## TiSiO$_{4}$ (space group Cmmm, no. 65)
PBE results
calculated min. direct gap: 1.067 eV

## Sc3Al2N5 (space group I4/mmm), +2.25% shear strain between [110] and [001]
PBEsol results
remark: doubtful: the gap is so narrow that the bands may be crossed or inverted
calculated min. direct gap: 0.160 eV

## Li2TaNbS6 (space group R3), -2% biaxial strain in the (0001) plane
GW (G₀W₀@PBEsol) results
calculated min. direct gap: 1.477 eV

## GaB5N4P2 (space group Amm2), at 0.5 GPa
LDA results
calculated min. direct gap: 0.608 eV

## ordered Ge$_{0.25}$Si$_{0.75}$ (space group P-6m2, no. 187), +1.5% biaxial strain in the (11-20) plane
GFN1-xTB (tight binding) results
calculated min. direct gap: 0.845 eV

## K2MgH4 (space group I4/mmm), +3.6% biaxial strain in the (001) plane, other dimensions held
PBE0@PBE results
calculated min. direct gap: 5.607 eV

## ordered Sc$_{0.5}$Al$_{0.5}$N (space group P4/mmm, no. 123), +1.6% biaxial strain in the (100) plane, other dimensions held
GW (G₀W₀@PBEsol) results
calculated min. direct gap: 1.774 eV

## InAlO$_{3}$ (space group P6$_{3}$/mmc, no. 194)
HSE06@PBE results
calculated min. direct gap: 4.067 eV

## 6H-SiC, started as P63mc (form 2)
r2SCAN results
calculated min. direct gap: 3.562 eV
experiment: SiC (cubic, F-43m): smallest direct gap 6.0 eV (300 K)

## CuSbS$_{2}$ (space group Pnma, no. 62)
HSE06 results
calculated min. direct gap: 1.857 eV
experiment: smallest direct gap 1.41 eV (orthorhombic chalcostibite, powder, UV-VIS-NIR diffuse reflectance)

## ordered AlAs$_{0.5}$P$_{0.5}$ (space group P-4m2, no. 115)
PBE0@PBE results
calculated min. direct gap: 2.749 eV

## Ba2SrHf3O9 (space group P4mm), on the lattice of Ba2SrTi3O9
RPBE results
calculated min. direct gap: 3.826 eV